Computed values

Within DFT (PBEsol), TiGeO4 [F-43m] is found to have an average volume per atom of 23 Å3/atom. Within LAK, cubic zirconium(IV) oxide is found to have an average volume per atom of 11 Å3/atom. As measured, it has a volume of 10.99 Å³/atom (diffraction).